DFT results

Calculations on Nb1 Ta2 W3 [Cmm2, no. 35] with DFT (LDA) yield a calculated band gap of 0.0 eV.

Calculations on C4 Hf1 Nb1 Ti2 [P4mm, no. 99] (on the lattice of Ti2TaNbC4) with DFT-HSE06 yield a calculated band gap of 0.0 eV.

Experiment gives unstrained Cu2ZnGeS4 (I-4) a band gap of 2.07 eV (300 K, optical transmission). Calculations on kesterite Cu2ZnGeS4 (+2% biaxial strain in the (100) plane) with DFT-HSE06 yield a calculated band gap of 1.9 eV.

Calculations on CaRu2SiGe [I4mm] with HISS yield a calculated band gap of 0.0 eV.

With DFT-HSE06, we obtain for Cu1 Ga4 Ir1 [P4/mmm, no. 123] a calculated band gap of 0.0 eV.

Calculations on NbSb2 [Immm] with DFT-PBEsol yield a calculated band gap of 0.0 eV.

With DFT-PBEsol, we obtain for ordered Sn0.5Si0.5HfO4 [Cmmm, no. 65] (on the lattice of SnGe2SiO8) a calculated band gap of 2.3 eV.

With HSE06+D3, we obtain for Hf1 S6 Zr2 [R-3, no. 148] a calculated band gap of 1.8 eV.

Calculations on D019 MoIr3 (+1.5% biaxial strain in the (0001) plane, other dimensions held) with DFT-HSE06 yield a calculated band gap of 0.0 eV.

Calculations on Cu3 W2 Zn1 [P4/mmm, no. 123] with HISS yield a calculated band gap of 0.0 eV.

Measurements on unstrained YCuO2 (phase not stated) find an optical gap of 3.5 eV. With DFT-HSE06, we obtain for 2H-YCuO2 [P63/mmc, no. 194] (+3.6% shear strain between [11-20] and [1-100]) a calculated band gap of 3.9 eV.

Calculations on BaSrZr2O6 [P-6m2] with DFT-r2SCAN yield a calculated band gap of 3.7 eV.

In the lab, unstrained Li2MnSnSe4 (orthorhombic) shows a band gap of 2.03 eV. With DFT-PBEsol, we obtain for Li2MnSnSe4 [I-4] (+3% biaxial strain in the (001) plane) a calculated band gap of 1.1 eV.

Calculations on Ag1 Au1 Mg6 [I4/mmm, no. 139] with HISS+SOC yield a calculated band gap of 0.0 eV.

With HSEsol+SOC, we obtain for N2 Ta3 V1 [P3m1, no. 156] a calculated band gap of 0.0 eV.

With HSEsol, we obtain for ordered In0.4Ga0.6P0.8As0.2 [Imm2, no. 44] a calculated band gap of 1.7 eV.

In experiments on Ga1 Sb1 (phase not stated), the band gap is 0.68 eV (300 K, thermal band gap). Calculations on Ga1 Sb1 [P42/mnm, no. 136] with GLLB-SC yield a calculated band gap of 0.3 eV.

Calculations on Ag1 Ca2 I1 O6 [R3, no. 146] with GW (G0W0@HSE06) yield a calculated band gap of 4.0 eV.

When unstrained CdSe (α, P63mc) is measured, the band gap is 1.74 eV (298 K). Calculations on wurtzite CdSe [P63mc] (-2% biaxial strain in the (10-10) plane) with DFT (LDA) yield a calculated band gap of 0.4 eV.

Calculations on Al3N2P [P3m1] with BEEF-vdW yield a calculated band gap of 0.0 eV.

In the lab, unstrained GaTaO4 (P2/c) shows a band gap of 4.61 eV (powder, diffuse reflectance). With DFT-PBEsol, we obtain for wolframite-type GaTaO4 (+2.4% biaxial strain in the (001) plane) a calculated band gap of 3.5 eV.

With DD-r2SCANH, we obtain for F6 Sr1 Zn2 [C2/m, no. 12] (-1.2% biaxial strain in the (001) plane) a calculated band gap of 10.7 eV.

Calculations on Nb3 V1 [Cmcm, no. 63] with HISS yield a calculated band gap of 0.0 eV.

With DFT-HSE06, we obtain for Mo1 O8 V2 [Cmm2, no. 35] a calculated band gap of 2.2 eV.

With DFT-PBEsol, we obtain for Ca1 Ga1 In1 La1 [F-43m, no. 216] a calculated band gap of 0.0 eV.

Calculations on ordered Cd0.25Hg0.5Zn0.25Te [P-4m2, no. 115] (+2% biaxial strain in the (110) plane) with GW (G0W0@HSE06) yield a calculated band gap of 0.7 eV.

Measurements on unstrained Bi1 O2 (C2/c) find a band gap of 2.0 eV (powder). With HISS, we obtain for Bi1 O2 [C2/c, no. 15] (+3% uniaxial strain along [001]) a calculated band gap of 3.0 eV.

With PBEsol+DMFT, we obtain for Ag1 Mg4 Rh1 [P4/mmm, no. 123] a calculated band gap of 0.0 eV.

Calculations on Ga1 La1 Pd2 [R-3m, no. 166] (on the lattice of LaPd2Sn) with DFT-HSE06 yield a calculated band gap of 0.0 eV.

With TPSS, we obtain for In6 Sb3 Se1 Te2 [C2/m, no. 12] a calculated band gap of 0.0 eV.

Calculations on ordered In0.6Ga0.4P0.6Sb0.4 [R3m, no. 160] (+3% uniaxial strain along [1-100]) with DFT-HSE06 yield a calculated band gap of 0.0 eV.

Experimentally, InSe (phase not stated) has a band gap of 1.26 eV (bulk). Calculations on monoclinic InSe with B1WC yield a calculated band gap of 1.7 eV.